Simulation summary

Formula; Symmetry; Theory; Calculated band-gap energy [eV]; lab value
Na2UO2Cl4; C2/m; HSE06; 4.09; -
C14H13ClHgN4O3; Cc; r2SCAN+rVV10; 1.38; -
RbGdHgTe3; Cmcm; HSE06; 1.67; -
BaMo2TeO9; P21; HSE06; 4.09; -
CrCsO8P2; P-3, No. 147; HSE06; 0.00; -
S4Tl4U; C2/m, No. 12; r2SCAN+rVV10; 0.56; -
As2CaO8Zr; I-4m2, No. 119; GW (G₀W₀@r2SCAN); 6.67; -
NaNpTiO5; C2/c; HSE06; 2.83; -
Hg3(SO4)2(OH)2·H2O; C2/c, No. 15; HSE06; 3.57; -
spinel MnFe2O4; Fd-3m; GW (G₀W₀@HSE06); 2.36; MnFe2O4 (Fd-3m): band gap = 1.5 eV (nanostructure, 6 nm, diffuse reflectance)
F5KTe; Pbcm, No. 57; HSE06; 6.88; -
O8P2Zn3; P21/c, No. 14; HSE06; 5.14; -
LaLi2LuPd2Sn2; P-4m2, No. 115; HSE06; 0.06; -
AgBr6CsSn; P312, No. 149; HSE06; 2.35; -
Ba2PdIrO6; I4/m; HSE06; 1.18; -
Ag2NpSe3; P31m, No. 157; HSE06; 1.69; -